tetragonal BaTe3 [P-42_1m] / GW (G₀W₀@PBEsol) / calculated band-gap energy: 1.08 eV
orthorhombic Pt3Rb2S4 [Fmmm], keeping the Rb2Ni3S4 lattice / WC / calculated min. direct gap: 0.713 eV
MoWSe4, free-standing 2D crystal / GGA-PBEsol / calculated min. direct gap: 1.465 eV
monoclinic Ti3HfO8 [C2/m], ε_biax = +1% in the (100) plane / GGA-PBEsol / calculated min. direct gap: 1.962 eV
cubic Co2CaSe4 [Fd-3m] / r²SCAN / effective mass of electrons: 0.47 m0
orthorhombic CrCuBa2F8 [Fmmm], ε_biax = -0.75% in the (100) plane / GGA-PBE / largest F–ligand distance in the first coordination shell: 1.956 Å / strain perpendicular to the (100) plane: 0.727 %
tetragonal ZnLa6Mg [P4/mmm] / PET-OMAD-S (machine-learned potential) / volume per atom: 30.1 Å³/atom
WZ AlAs, keeping the GaAs lattice / GGA-PBE / effective mass of electrons: 0.13 m0 [observed: unstrained AlAs (F-43m): electron mass 0.71 m_e (density-of-states, X minimum)]
monoclinic NiFeSi2 [P2_1], ε_biax = -1.5% in the (001) plane / LDA / calculated band-gap energy: 0.00 eV
orthorhombic Au2LiKS2 [Amm2], (001) in-plane biaxial strain of +1.6%, no out-of-plane cell relaxation / GGA-PBE / softest optical mode frequency at q = 0 (negative if unstable): -189.8 1/cm
1T-HfS2, ε_biax = +3% in the (0001) plane / GGA-PBE (remark: doubtful) / effective mass of electrons: 0.73 m0
SiCN2H5BrCl2 [Pmm2], at 2 GPa / HSE06@PBE / calculated min. direct gap: 1.453 eV
rhombohedral HfSrO3 [R3m] / rSCAN / calculated band-gap energy: 4.42 eV [observed: HfSrO3 (cubic perovskite, Pm-3m): band gap 6.1 eV]
rhombohedral HgCaC2O6 [R-3] / GGA-PBEsol / softest optical mode frequency at q = 0 (negative if unstable): 69.59 1/cm
rhombohedral Bi2Te2S [R-3m] / HSE / calculated min. direct gap: 0.491 eV [observed: band gap 0.22 eV (polycrystal, from the Seebeck coefficient against temperature)]
CrPS4, free-standing 2D crystal / HSE / max. atomic spin moment ms: 2.971 Bohr magnetons
tetragonal GaBAs2 [P-4m2] / GGA-PBE / calculated band-gap energy: 0.43 eV
monoclinic MoWSSe3 [Cm], +3.6% shear deformation between [010] and [100] / GW (G₀W₀@PBEsol) (remark: doubtful: the k-points may have missed a band edge, or a crossing of bands) / calculated min. direct gap: 1.625 eV
SrTiNi2Sb2 [R3m] / GGA-PBEsol / volume per atom: 20.7 Å³/atom
monoclinic AlGa2As3 [Cc] / GGA-PBEsol / theoretical density: 4.755 g/cm³ / average distance from each atom to its closest neighbor: 2.453 Å / lattice constant a: 6.942 Å / lattice parameter b: 12.02 Å / cell parameter along the c axis: 6.943 Å / β (conventional cell): 109.5 °
hexagonal IrMn3 [P6_3/mmc], -2.25% uniaxial deformation along [1-100], cell otherwise fixed / GGA-PBE / density of states N(E) averaged over approximately EF ± 0.2 eV: 1.093 states/eV per atom / total energy per atom referenced to zero strain: 9.660 meV atom⁻¹ / uniaxial tensile stress (negative in compression): -12.12 GPa
trigonal Sn2GeSi [P3m1] / GGA-PBE (remark: doubtful) / elastic constant C44: 25.65 GPa / VRH Poisson's ratio: 0.234 / Vickers hardness predicted by an empirical model: 4.849 GPa / isotropic aggregate VP: 4.360 km/s / transverse sound velocity vt of the polycrystalline aggregate: 2.571 km/s / Debye temperature ΘD from the average sound velocity: 276.4 K
FeCoC2 [Pmc21] / SevenNet-0 (machine-learned potential) (remark: doubtful: it relaxed to a cell whose proportions differ from the given one's by over 8%) / volume per atom: 7.3 Å³/atom
2H-SiC [P6_3mc], initialized in the wurtzite phase / LDA / theoretical density: 3.257 g/cm³ / average distance from each atom to its closest neighbor: 1.876 Å / lattice constant a: 3.064 Å / cell parameter along the c axis: 5.029 Å / minimum distance from Si to any other atom: 1.876 Å [observed: density 3.2 g/cm³ (2H wurtzite, single crystal, X-ray density, X-ray diffraction), a = 3.076, c = 5.058 Å (2H)]